First-principles data

When In₄As₃N [#215] is calculated with LDA, the calculated bandgap is 0.00 eV.
When a 2D sheet of Ga₃TeSeS (+0.75% biaxial strain in its plane) is calculated with PBE, the me* is 0.19 m0.
We ran r²SCAN on Y₃In₂Al₂GaN₈ [#8] (+1.2% uniaxial strain along [100]) and found that its harmonic mean of the directional hole effective masses is 1.282 m0, its strain energy per atom is 1.260 meV atom⁻¹ and its uniaxial stress (+ tensile, − compressive) is 2.820 GPa.
We ran GFN1-xTB (tight binding) on SnSi₅C₄Ge₂ [#156] (+0.5% biaxial strain in the (10-10) plane) and found that its near-Fermi-level density of states (DOS, window half-width ≈ 0.4 eV) is 0.096 states/eV per atom, its strain energy per atom is 0.692 meV atom⁻¹ and its ⟨σ∥⟩ (tension positive) is 1.294 GPa.
We ran r²SCAN on MgMn6Sn6 [P6/mmm] (spins alternating (10-11) planes) and found that its near-Fermi-level density of states (DOS, window half-width ≈ 0.4 eV) is 0.582 states/eV per atom and its largest local spin magnetic moment μ_spin is 3.316 μB. Experiment gives MgMn6Sn6 (P6/mmm) an ordered moment of 2.29 μB (single crystal, for Mn, 5 K, single-crystal neutron diffraction).
We ran PBE on alpha-molybdenum diboride [#191] and found that its near-Fermi-level density of states (DOS, window half-width ≈ 0.2 eV) is 0.498 states/eV per atom, its Fermi velocity averaged over the Fermi surface is 6.407 10⁵ m/s and its relative energy vs. the P63/mmc polymorph is 149.6 meV atom⁻¹.
When ordered Ta₀.₅Nb₀.₅P [#174] is calculated with LAK, the near-Fermi-level density of states (DOS, window half-width ≈ 0.4 eV) is 0.366 states/eV per atom.
We ran PBE on TbIrSi₂ [#71] and found that its maximum first-shell Si–neighbour separation r_max is 2.653 Å.
When Al₅C₃P [#186] is calculated with PET-MAD-S 1.6 (machine-learned potential), the C44 is 66.59 GPa.
We ran PBE on InGaO₃ II and found that its me* is 0.17 m0.
When In₂Ga₂AlP₅ [#8] (+2% biaxial strain in the (010) plane) is calculated with PBEsol, the me* is 0.09 m0.
When TiSiC₂ [#156] (-1% biaxial strain in the (0001) plane) is calculated with PBEsol, the unit cell dimension a is 3.147 Å, the unit cell dimension c is 10.64 Å, the calculated density is 3.639 g cm⁻³, the mean NN distance is 1.927 Å, the d_min(C–first shell) is 1.889 Å and the maximum first-shell C–neighbour separation r_max is 2.074 Å.